orthorhombic SnZnO3 (No. 29) by GGA-PBEsol -> theoretical smallest direct gap 0.682 eV; vs measured: SnZnO3 (R-3): band gap 3.7 eV (powder, optical absorption)
ordered PbS0.5Se0.5, freestanding sheet by HSE06 -> theoretical smallest direct gap 1.808 eV
monoclinic GeO2 (No. 15) by GGA-PBEsol -> theoretical smallest direct gap 3.383 eV; vs measured: GeO2 (rutile, P42/mnm): band gap 4.68 eV (10 K, optical absorption)
HfZr3O8 (Amm2), +3% biaxial strain in the (001) plane, other dimensions held by HSE06@PBE -> theoretical smallest direct gap 5.748 eV
tetragonal TiZr2SiO8 (No. 119), -2% biaxial strain parallel to (001) by B3LYP -> theoretical smallest direct gap 5.443 eV
rhombohedral HgZnSSe (No. 160) by HSE06 -> theoretical smallest direct gap 1.275 eV
tetragonal Hf2CaBaO6 (No. 123) by r²SCAN -> theoretical smallest direct gap 4.298 eV
tetragonal SnZrBa2O6 (No. 123) by HSE06 -> theoretical smallest direct gap 3.790 eV; vs measured: BaZr0.5Sn0.5O3 (alloy, Pm-3m): band gap 4.2 eV (UV-vis diffuse reflectance at room temperature)
Sc2SeTe2, freestanding sheet, uniaxial ΔL/L0 = +1.2% along the in-plane direction orthogonal to a shortest lattice vector by GLLB-SC -> theoretical smallest direct gap 1.955 eV
trigonal ZnMg2O3 (No. 164), uniaxially strained by -3% along [0001], zero transverse strain by HSE06@PBE -> theoretical smallest direct gap 5.417 eV
trigonal Ga2InP3 (No. 156) by GW (G0W0@PBE) -> theoretical smallest direct gap 1.747 eV
rocksalt SrTe (No. 225) by GW (G0W0@LDA) -> theoretical smallest direct gap 3.707 eV; vs measured: smallest direct gap 3.6 eV (optical spectroscopy)
tetragonal GeSi5 (No. 119) by WC -> theoretical smallest direct gap 0.506 eV
rocksalt NaH, +0.5% biaxial strain parallel to (001) by GGA-PBEsol -> theoretical smallest direct gap 4.497 eV
tetragonal MgHg4SeTe4 (No. 82), uniaxially strained by +1.5% along [110], zero transverse strain by r2SCANh -> theoretical smallest direct gap 0.441 eV
tetragonal ordered CdS0.5Se0.5 (No. 115) by HSE06@PBE -> theoretical smallest direct gap 1.500 eV
CdSnO2 (P4mm) by GGA-PBEsol -> theoretical smallest direct gap 1.107 eV
hexagonal TiSiC2 (No. 186) by GGA-PBE -> theoretical smallest direct gap 1.028 eV
cubic Cs2GeF6 (No. 225) by BLYP -> theoretical smallest direct gap 6.397 eV
monoclinic ordered Sn0.5Si0.5O2 (No. 3) by LDA -> theoretical smallest direct gap 2.504 eV
orthorhombic In2ZnO4 (No. 62) by GGA-PBEsol -> theoretical smallest direct gap 0.753 eV
BAs, freestanding sheet by PBEsol0 -> theoretical smallest direct gap 1.766 eV
tetragonal ZrO2 (No. 137) by PBE0@PBE -> theoretical smallest direct gap 6.859 eV; vs measured: ZrO2 (tetragonal, P42/nmc): smallest direct gap 5.87 eV (film, nanostructure, 5 nm layers in Al2O3 nanolaminate, Al2O3 absorption subtracted, optical transmission and reflection)
tetragonal Al2YLuO6 (No. 123) by r2SCAN+rVV10 -> theoretical smallest direct gap 3.700 eV